Simulation summary

crystal, space group, case, theory, remark, result, lab value
Hf2W3Pt, R-3m, -, mBEEF, -, V/N 17.3 Å³/atom, -
Cd₂Se₃TeZn₂, "R3m, No. 160", -, mTASK, -, directionally averaged hole effective mass (harmonic mean) 0.337 m₀, -
GeIn₂MgN₄, "I4̄2m, No. 121", (100) in-plane biaxial strain of -1%, PBEsol, -, min. optical phonon freq. at Γ (imag. as negative) 138.7 1/cm, -
O₈SbVY₂, "I4̄m2, No. 119", -, HLE16, doubtful, average electron effective mass 1.66 m₀, -
Pb₅S₂SnTe₄, "Pm, No. 6", (100) in-plane biaxial strain of -3.6%, PBEsol, -, E_strained − E_unstrained 18.22 meV atom⁻¹; mean in-plane normal stress in the tension-positive convention -2.667 GPa, -
Ag₂Au₇Cu, "C2, No. 5", -, PET-OMat-S (machine-learned potential), -, S-wave velocity of the polycrystalline material 1.042 km s⁻¹; Debye temperature from elastic wave velocities 136.3 K, -
Bi₂In₂Se₅, "P3̄m1, No. 164", -, SCAN+rVV10, -, formation energy per atom -0.39 eV atom⁻¹, -
Be, "P6₃/mmc, No. 194", -, r2SCAN, -, V/N 7.9 Å³/atom, volume = 8.11 Å³/atom (diffraction)
Al₄MgSr, "P6/mmm, No. 191", "ε_[112̄0] = -2%, uniaxial", HSE06, -, electronic density of states near the Fermi level (within about 0.2 eV) 0.409 states/eV per atom, -
BaO₈Si₂Sr₂Zn, "P3̄m1, No. 164", (112̄0) in-plane biaxial strain of -1.5%, r2SCAN, -, ε(0) 17.2, -
LuB2C2, P4/mbm, -, SCAN, -, formation energy per atom -0.51 eV atom⁻¹, -
Ba₂CoFeMn₂P₄, "C222, No. 21", at 9 GPa, r2SCAN, without LO-TO splitting, highest Γ-point phonon frequency 466 1/cm, -
GeMgRb₂Te₄, "I4̄2m, No. 121", (100) in-plane biaxial strain of -1.6%, r2SCAN, -, V/N 35.1 Å³/atom, -
CoPt5, P4/mmm, -, r2SCAN+rVV10, -, calculated electronic band gap 0.00 eV, -
CdI2-type HfS₂, -, -, QSGW, -, calculated electronic band gap 2.25 eV, band gap = 1.96 eV (1T octahedral layered)
TaTiWSi6, Fmm2, -, HSE12s, -, electronic density of states near the Fermi level (within about 0.2 eV) 0.201 states/eV per atom, -
FeCo2Mg4, I4/mmm, -, PBEsol, -, formation energy per atom 0.38 eV atom⁻¹, -
Sc4Se3STe2, C2, +2% biaxial strain in the (010) plane, PBEsol, -, V/N 26.0 Å³/atom, -
Al₃InP₃Sb, "Pmm2, No. 25", (001) in-plane biaxial strain of -1.5%, PET-OMAD-S (machine-learned potential), without LO-TO splitting, highest Γ-point phonon frequency 424 1/cm, -
Ga₄SSe₃Te₂, "Cm, No. 8", -, r2SCAN, -, average electron effective mass 0.39 m₀, -
CoV, "Pm3̄m, No. 221", -, MACE-MPA-0 (machine-learned potential), -, V/N 12.0 Å³/atom, -
P₂Zn, "P6₃/mmc, No. 194", same cell size and shape as HgP₂, r2SCAN, doubtful: it relaxed to a cell whose proportions differ from the given one's by over 8%; without LO-TO splitting, highest Γ-point phonon frequency 528 1/cm, -
GeSe₄Sn₃, "Pm, No. 6", "ε_[010] = -1.5%, uniaxial", HSE06, -, calculated electronic band gap 0.84 eV, -
LiNbO3-type ZnGeO3, R3c, -, PBEsol, -, V/N 9.6 Å³/atom, -